First-principles data

[LDA] TaWS2Se2 (space group P3m1), P substituting for S (next to 3 W), 1 in 8: DOS within ~0.4 eV of E_F = 0.450 states/eV per atom
[PBE] (11-20)-oriented Na3As-type Li3P surface, thickness t = 6.3 Å: ⟨d_NN⟩ = 2.416 angstrom, film thickness measured between the outermost atomic centers = 4.195 angstrom, separation of the closest pair of atoms = 2.338 angstrom
[PBEsol] AlN, slab model of the (110) surface, thickness ~11 Å, Sc replacing the outermost Al atoms: ⟨d_NN⟩ = 1.904 angstrom, out-of-plane distance between the outermost atoms = 9.658 angstrom, distance from a substituted site to the nearest host atom in the film = 1.980 angstrom
[r2SCAN] (100)-oriented Mg2Cd2HgTeSe4 surface (space group C2, #5), thickness t = 14.5 Å (remark: doubtful: the cells may differ in a second way, such as a distortion that only some of them made, so their differences needn't come from the stated change): electron affinity = 4.52 eV
[LDA] ZnSnSb2 (space group R3m), (11-20) surface, 6.7 Å film: E_surf = 0.62 J m⁻²
[PBE] Nb2Al5Ga (space group C222, #21): ΔE_f = -0.41 eV atom⁻¹
[HSEsol] Al8P3As5 (space group R3m), neutral Al vacancy (site 8 of 8), 48-atom cell (remark: doubtful: a missing or small moment may come from starting with too little spin, or none): computed maximum bandgap in the neighbourhood of the Fermi energy = 0.659 eV, computed highest occupied to lowest unoccupied eigenvalue gap = 0.000 eV, total magnetic moment per cell = 0.000 μB, max. atomic spin moment m_s = 0.005 μB
[rSCAN] WRe, (010) film, about 9 Å thick ({110} on the underlying cubic axes), with Ru for the outermost Re: DOS within ~0.2 eV of E_F = 1.202 states/eV per atom
[PBEsol] Ge2SiC (space group P3m1, #156), Ge_Si^× (next to 4 C), 32-atom supercell: DOS within ~0.4 eV of E_F = 0.193 states/eV per atom
[PW91] InAlPSb (space group R3m, #160), V_In^×, 28-atom supercell (remark: doubtful: the moment doesn't fit the electron count, so bands are partly filled on this k-mesh): total magnetic moment per cell = 1.34 μB, max. atomic spin moment m_s = 0.206 μB
[HSEsol] Pb5Sn3Se8 (space group P2/m, #10), Se_Pb^× (site 3 of 3), 32-atom supercell (remark: doubtful): total magnetic moment per cell = 2 μB
[PBEsol] Cs3NbO8 (space group I-42m, #121), V_Cs^× (12-fold site), 48-site supercell, all Δμ = 0 relative to the elemental phases: formation enthalpy = 3.77 eV
[PBE] Mo3CrN4 (space group P-6m2), (11-20) surface, 4.2 Å film (remark: doubtful): ⟨d_NN⟩ = 2.020 angstrom, film thickness measured between the outermost atomic centers = 2.760 angstrom, separation of the closest pair of atoms = 1.900 angstrom
[PET-OMat-S (machine-learned potential)] Cs2SnBrI5 (space group I4mm, #107), I_Sn^×, 36-site supercell, all Δμ = 0 relative to the elemental phases: formation enthalpy = 3.02 eV
[HSE06@PBE] WMoS2Se2 (space group Pm), sheet, 2 layers: computed direct gap E_g,dir = 1.476 eV; vs experimental value: WMoS2Se2 (alloy, P63/mmc): optical gap = 1.74 eV (nanostructure, UV-Vis absorbance)
[LDA] (11-20)-oriented ZnSiN2 surface (space group R3m, #160), thickness t = 9.3 Å: VBM depth below vacuum = 5.59 eV
[PBE] CuInSSe (space group R3m, #160): bulk modulus B_0 = 50 GPa
[PBE] HfSi2N4 (space group Pm), Ga substituting for Si (site 4 of 4), 25% Ga: total magnetic moment per cell = 0.995 μB, max. atomic spin moment m_s = 0.180 μB
[SCAN] (010)-oriented Al6P2As3Sb surface (space group Cm, #8), thickness t = 6.1 Å: electron affinity = 4.40 eV
[PBEsol] (001)-oriented rocksalt CsBr surface, thickness t = 14.4 Å: E_surf = 0.09 J m⁻²
[PBE+D3(BJ)] TaWS4 (space group P-6m2, #187), V_W^×, 24-atom supercell: average displacement of first-nearest-neighbor atoms away from the defect site = 0.037 angstrom, greatest distance moved by any host atom = 0.083 angstrom
[PET-OMat-S (machine-learned potential)] CsRbLu2Se4 (space group C2/m), (010) surface, 6.3 Å film: E_surf = 0.48 J m⁻²
[PBE+SOC] SnSi5 (space group P3m1, #156), Mg_Si (site 2 of 5), 1/20 substitution: computed highest occupied to lowest unoccupied eigenvalue gap = 0.000 eV
[PBEsol] epsilon-FeSi, Si_Fe^×, iron-rich, 32 atoms/cell: formation enthalpy = 2.91 eV